Simulation summary

[GW (G0W0 from PBE)] Al2O3 [R3m], +2.4% uniaxial strain along [0001], other dimensions held: theoretical band gap Eg = 6.19 eV [experiment: unstrained Al2O3 (phase not stated): band gap 8.7 eV (approximate value)]
[LDA] orthorhombic ordered SnS0.5Se0.5 [Pmn21, #31], (010) in-plane biaxial strain of -1.5%: theoretical min. direct gap = 0.606 eV
[r2SCAN] cubic BiPd [Pm-3m, #221]: cell volume per atom = 21.2 Å³/atom [experiment: BiPd (P63/mmc): volume 22.04 Å³/atom (diffraction)]
[PET-MAD-S 1.6 (machine-learned potential)] 2H delafossite copper(I) aluminate, (0001) plane strained biaxially by +2.4%, remaining dimensions unchanged: energy difference ΔE with respect to the unstrained lattice = 13.00 meV/atom, mean biaxial stress (tension positive) = 8.308 GPa
[PBE] tetragonal MnFe4B2Ge [I4/mcm, #140]: cell volume per atom = 10.2 Å³/atom
[LDA] monoclinic NiCu5 [C2/m, #12], (001) in-plane biaxial strain of +1%: cell volume per atom = 10.9 Å³/atom
[PBEsol] trigonal Ga6AsN5 [P31m, #157], (0001) in-plane biaxial strain of +2.4%: energy difference ΔE with respect to the unstrained lattice = 14.66 meV/atom, mean biaxial stress (tension positive) = 7.387 GPa
[r2SCAN] ScGaO3 [Cm]: lowest zone-centre optic mode frequency (negative when imaginary) = 64.72 cm^-1, mean clamped-ion dielectric constant = 4.136, n_avg (long-wavelength limit, mean over directions) = 2.034